Calculated properties

Within r²SCAN, HfO2 [Pca21] (+0.5% uniaxial strain along [100]) is found to have a lattice constant a of 5.273 Å, a lattice constant b of 5.023 Å, a lattice constant c of 5.055 Å, a density of 10.44 g/cm³, a mean distance to the nearest neighbour of 2.059 Å and a shortest distance from O to its first shell of neighbours of 2.031 Å. When unstrained HfO2 (phase not stated) is measured, the density is 10.2 g/cm³.
Within PET-MAD-S 1.6 (machine-learned potential), Mg4CdSe5 [R3m] is found to have a formation energy of -1.33 eV/atom.
Within r²SCAN, PdCoNb4Ti6 [I4/mmm] (ε_biax = +1.5% in the (110) plane) is found to have a density of states within about 0.4 eV of the Fermi level of 1.246 states/eV per atom and a mean in-plane stress, positive in tension of 1.049 GPa.
Mo2Hf2CN3 [P4/mmm] was studied in SevenNet-0 (machine-learned potential), where its formation energy equals -0.90 eV/atom.
Within HSE, Y2KF7 [Cmmm] is found to have a computed band gap of 8.65 eV.
Within WC, VScO4 [P2/c] (at 3 GPa) is found to have a volume of 9.9 Å³/atom. Measurements on VScO4 (I41/amd) at ambient pressure find a volume of 11.72 Å³/atom (diffraction).
Within OFR2, ZrGeSb [P4/nmm] (-1% strain applied along the [001] axis) is found to have a density of states within about 0.2 eV of the Fermi level of 0.333 states/eV per atom, an energy relative to the unstrained cell of 1.214 meV/atom and a uniaxial stress, positive in tension of -1.976 GPa.
V2LuYSe8 [I-4] (ε_biax = -0.75% in the (001) plane) was studied in PET-MAD-S 1.6 (machine-learned potential) (remark: without LO-TO splitting), where its highest zone-center phonon frequency equals 349 cm-1.
Within optB88-vdW, Nb2ZrSe4Te2 [P3m1] is found to have a density of states within about 0.2 eV of the Fermi level of 0.639 states/eV per atom.
MgSc2CSn [P4/mmm] was studied in r²SCAN, where its lowest optical phonon at the zone centre (negative if imaginary) equals 139.2 cm⁻¹.
Within GGA-PBEsol, Nb2TaN3 [P6_3mc] is found to have a density of states within about 0.4 eV of the Fermi level of 0.327 states/eV per atom.
V4Pd [Fmmm] was studied in r²SCAN, where its volume equals 13.6 Å³/atom.
Within r²SCAN+rVV10, PbZnSb2 [I-42d] is found to have a volume of 32.4 Å³/atom.
Al2Ti5Mg [Cmmm] was studied in GGA-PBEsol, where its bulk modulus equals 105 GPa.
Within GGA-PBEsol, AlIn5As6 [P3m1] (-2.25% strain applied along the [1-100] axis) is found to have a lowest optical phonon at the zone centre (negative if imaginary) of 27.30 cm⁻¹.
ZrGaSe [P4/nmm] was studied in GGA-PBEsol, where its density of states within about 0.2 eV of the Fermi level equals 0.503 states/eV per atom, its Drude plasma energy (mean over directions) equals 4.483 eV, its Drude plasma energy (in the basal plane) equals 5.170 eV, its Drude plasma energy (along c) equals 2.612 eV, its resistivity times mean free path, ρλ (mean over directions) equals 15.50 10⁻¹⁶ Ω m² and its resistivity times mean free path, ρλ (in the basal plane) equals 12.44 10⁻¹⁶ Ω m².
Ir2EuBaGe6 [Amm2] was studied in MACE-MPA-0 (machine-learned potential), where its shear modulus (Hill average) equals 35.82 GPa, its Young's modulus (Hill average) equals 93.63 GPa, its Poisson's ratio (Hill average) equals 0.307, its longitudinal speed of sound in a polycrystal equals 3.839 km/s, its transverse speed of sound in a polycrystal equals 2.026 km/s and its elastic Debye temperature equals 244.0 K.
Y4MgCaO8 [Amm2] was studied in GGA-PBEsol, where its mean electronic relative permittivity equals 4.223 and its long-wavelength refractive index (mean over directions) equals 2.055.
Ru3Zr2Hf [P4/mmm] ([001] axis strained by -4.5%, remaining dimensions unchanged) was studied in r²SCAN, where its lowest optical phonon at the zone centre (negative if imaginary) equals 83.11 cm⁻¹.
La3Sb2S [P-3m1] was studied in r²SCAN+SOC, where its formation energy equals -1.81 eV/atom.
SnMgTe2 [R-3m] (at 2 GPa) was studied in r²SCAN, where its volume equals 28.3 Å³/atom.
BaVN3 [Cmcm] (at 4 GPa) was studied in HSE, where its volume equals 14.9 Å³/atom.
Within HSE, TiAl4GeO10 [Amm2] (keeping the Al4HfTiO10 lattice) is found to have a lowest optical phonon at the zone centre (negative if imaginary) of 74.62 cm⁻¹.
Within AM05, PtCu [Pm-3m] (remark: without LO-TO splitting) is found to have a highest zone-center phonon frequency of 223 cm-1.